DFT results

According to Stillinger-Weber (force field), hawleyite (CdS) (-3% [001] uniaxial strain) has a volume of 24.5 Å³/atom. Experiment gives unstrained CdS (F-43m) a volume of 24.81 Å³/atom (diffraction). According to GGA-PBEsol, Pt2Si [P63/mmc] (at 3 GPa) has a volume of 14.4 Å³/atom. In the lab, Pt2Si (I4/mmm) at ambient pressure shows a volume of 15.49 Å³/atom (diffraction). According to DFT-LDA, stannite-type Cu2ZnGeS4 has a volume of 17.7 Å³/atom. According to SevenNet-l3i5 (machine-learned potential), GeSi2O6 [C2] has a volume of 13.6 Å³/atom. According to WC, NaLuTi2O6 [Amm2] has a volume of 11.4 Å³/atom. According to GGA-PBE, MoCoP2 [P-3m1] has a volume of 13.2 Å³/atom. At the PBE+U level, MgNi4O5 [P4/mmm] shows a volume of 9.4 Å³/atom. At the SevenNet-l3i5 (machine-learned potential) level, Zr2N2O [P21/m] (initial space group P21/m) shows a volume of 13.1 Å³/atom. According to PBE+D3(BJ), Ta2W3S5Se5 [Cm] has a volume of 19.1 Å³/atom. According to rev-vdW-DF2, HfSnS4 [P-3m1] (+0.8% [11-20] uniaxial strain) has a volume of 22.6 Å³/atom. According to GGA-PBEsol, Fe2Pt3Ni3 [P-4m2] (-2% biaxial strain in the (001) plane) has a volume of 12.3 Å³/atom. At the r²SCAN level, La2YAlO6 [P4/mmm] shows a volume of 13.4 Å³/atom. According to GGA-PBE, TiWTaC3 [P3m1] has a volume of 10.5 Å³/atom. According to SevenNet-0 (machine-learned potential), YCo4Ni [P-6m2] has a volume of 13.8 Å³/atom. According to GGA-PBE, TiNbSi4 [Amm2] (under biaxial strain of -4.5% in the (001) plane) has a volume of 14.0 Å³/atom. At the SevenNet-l3i5+D3(BJ) (machine-learned potential) level, In2Al3As5 [C2] (under biaxial strain of -1% in the (001) plane) shows a volume of 24.8 Å³/atom. According to RPBE, InGa2As3 [I-4m2] (under biaxial strain of +1.6% in the (001) plane) has a volume of 27.4 Å³/atom. At the GFN1-xTB (tight binding) level, GeSi2N4 [R3m] (at 10 GPa) shows a volume of 9.1 Å³/atom. According to SevenNet-0 (machine-learned potential), HfNb2N3 [I4/mmm] has a volume of 11.5 Å³/atom. At the GGA-PBEsol level, FePt3Ni2 [P2/m] (under biaxial strain of -0.8% in the (001) plane) shows a volume of 12.9 Å³/atom. At the GGA-PBE level, MoRe3 [Pmm2] shows a volume of 15.2 Å³/atom. According to CHGNet 0.3.0 (machine-learned potential), Hf3Ni3GeSi2 [P-62m] (at 12 GPa) has a volume of 14.0 Å³/atom. At the GGA-PBEsol level, Au3Ge [Fm-3m] (at 15 GPa) shows a volume of 16.1 Å³/atom. At the GGA-PBEsol level, PtCo3GeSi3 [Pm] shows a volume of 12.6 Å³/atom.